Simulation summary

Q: What does DFT (PBEsol) give for monoclinic Ba2CaSnTe4 in P2/m (remark: doubtful)?
A: The mean electron mass is 0.39 electron masses.

Task: estimate the optB88-vdW result for rhombohedral CsClF6 in R-3 ((0001) biaxial strain, ε = +1.6%).
Answer: energy relative to the unstrained cell 0.380 meV/atom and mean in-plane stress, positive in tension 0.700 GPa

Q: What does PBEsol0 give for RbCa2BO3Br2 in R32?
A: The calculated band gap is 6.08 eV.

Task: estimate the EV93 result for rhombohedral CsK2Cu3As2 in R-3m (remark: doubtful).
Answer: mean electronic relative permittivity 7.158 and long-wavelength refractive index (mean over directions) 2.675

Q: What does DFT (r2SCAN) give for orthorhombic GaAl2P3 in Imm2 (uniaxial [100] strain of -1%)?
A: The lowest optical phonon at the zone centre (negative if imaginary) is 125.8 cm⁻¹, the mean lattice thermal conductivity at 300 K is 47.26 W/(m K) and the mean lattice thermal conductivity at 300 K with a single isotope of each element is 48.53 W/(m K).

Q: What does DFT (PBEsol) give for tetragonal PbSe2 in I4/mcm (P = 0.5 GPa) (remark: without LO-TO splitting)?
A: The top optical phonon is 260 cm⁻¹.

Task: estimate the MACE-MPA-0 (machine-learned potential) result for monoclinic MnRuP4 in P2/m (keeping the MnRuAs4 lattice) (remark: without LO-TO splitting).
Answer: top optical phonon 325 cm⁻¹

Task: estimate the DFT (r2SCAN) result for orthorhombic AgGaSeTe in I2_12_12_1 (remark: without LO-TO splitting).
Answer: top optical phonon 225 cm⁻¹

Task: estimate the optB86b-vdW result for CuAsS in P-3m1.
Answer: energy of formation -0.16 eV per atom
Measurements on CuAsS (Pnma) find a formation enthalpy of -64.3 kJ/mol (at 298 K, by electromotive force measurements).

Task: estimate the DFT (PBEsol) result for hexagonal NaAcSbH in P-6m2 (remark: doubtful).
Answer: mean electronic relative permittivity 11.67 and long-wavelength refractive index (mean over directions) 3.416

Q: What does Stillinger-Weber (force field) give for rhombohedral CdHg2S2Se in R3m?
A: The elastic constant C44 is 23.92 GPa, the Poisson's ratio (Hill average) is 0.313, the longitudinal speed of sound in a polycrystal is 3.734 km/s, the transverse speed of sound in a polycrystal is 1.950 km/s and the elastic Debye temperature is 219.4 K.

Q: What does HSE12 give for hexagonal ordered Zr0.5Ti0.5 in P-6m2 (3/3 superlattice)?
A: The density of states within about 0.4 eV of the Fermi level is 0.610 states/eV per atom.

Q: What does DFT (r2SCAN) give for InGa2BAs3P in Cm?
A: The volume is 21.0 Å³ per atom.

Q: What does PET-OMAD-S (machine-learned potential) give for LuMoN3 in Cmcm?
A: The bulk modulus is 142 GPa.

Q: What does rVV10 give for monoclinic Ga2AlTe3 in C2/m (uniaxial [010] strain of -2.4%) (remark: without LO-TO splitting)?
A: The top optical phonon is 359 cm⁻¹.

Task: estimate the DFT (r2SCAN) result for cubic YPt5 in F-43m.
Answer: density 16.95 g/cm³, mean distance to the nearest neighbour 2.784 Å, lattice constant a 7.472 Å and mean distance from the Pt site to its first shell of neighbours 2.837 Å

Task: estimate the SCAN result for PdCu4As in F-43m.
Answer: energy of formation 0.05 eV per atom

Q: What does PBEsol0 give for tetragonal ZnIn2ZrN4 in I-4?
A: The calculated band gap is 3.18 eV.

Q: What does DFT (LDA) give for tetragonal CuHf2Sb3 in P-4m2?
A: The energy of formation is -0.41 eV per atom.

Q: What does PET-MAD-S 1.6 (machine-learned potential) give for Rb2AsF5 in I4mm?
A: The elastic constant C44 is 9.56 GPa, the Poisson's ratio (Hill average) is 0.289, the longitudinal speed of sound in a polycrystal is 3.061 km/s, the transverse speed of sound in a polycrystal is 1.668 km/s and the elastic Debye temperature is 207.1 K.

Task: estimate the DFT (r2SCAN) result for fluorite-type SrCl2.
Answer: mean lattice thermal conductivity at 300 K 2.917 W/(m K) and mean lattice thermal conductivity at 300 K with a single isotope of each element 2.940 W/(m K)
In experiments on it, the thermal conductivity is 2.3 W/(m K) (300 K).

Q: What does DFT (r2SCAN) give for ZrGe in Cmcm?
A: The volume is 18.8 Å³ per atom.

Task: estimate the optPBE-vdW result for tetragonal V3Cr in P4/mmm.
Answer: density of states within about 0.2 eV of the Fermi level 1.506 states/eV per atom and mean Fermi velocity 3.575 10⁵ m/s

Q: What does DFT (r2SCAN) give for InAl3As2Sb2 in R3m (at 6 GPa)?
A: The volume is 25.3 Å³ per atom.

Q: What does evGW0@r2SCAN give for cinnabar (HgS) in P3_221 (under uniaxial strain of +1.5% in the [0001] direction, other dimensions fixed)?
A: The calculated band gap is 2.58 eV.
Experiment gives unstrained HgS (P3121) a band gap of 2.1 eV (red form).

Q: What does DFT (r2SCAN) give for tetragonal ordered In0.6Al0.4P in I-4m2 ((001) biaxial strain, ε = -1%)?
A: The strain normal to the (001) plane is 1.052 %.

Task: estimate the MS0 result for tetragonal YScIn2N4 in I-4m2 ((001) biaxial strain, ε = +3%).
Answer: volume 13.4 Å³ per atom

Q: What does DFT (r2SCAN) give for triclinic Cu2ZnGeSe2STe in P1?
A: The mean distance from Se to its 4 nearest neighbours is 2.437 Å.

Q: What does MACE-MPA-0 (machine-learned potential) give for orthorhombic Sr2AgMg in Amm2?
A: The volume is 35.6 Å³ per atom.

Q: What does DFT (r2SCAN) give for cubic ordered Al0.25In0.75Te in Pm-3m?
A: The energy of formation is -0.33 eV per atom.

Task: estimate the PET-OMAD-S (machine-learned potential) result for Mg3CdAs8 in C222.
Answer: transverse speed of sound in a polycrystal 1.801 km/s and elastic Debye temperature 208.5 K

Task: estimate the HISS result for cubic ZrRu2Sn in Fm-3m ((001) biaxial strain, ε = -0.5%) (remark: without LO-TO splitting).
Answer: top optical phonon 239 cm⁻¹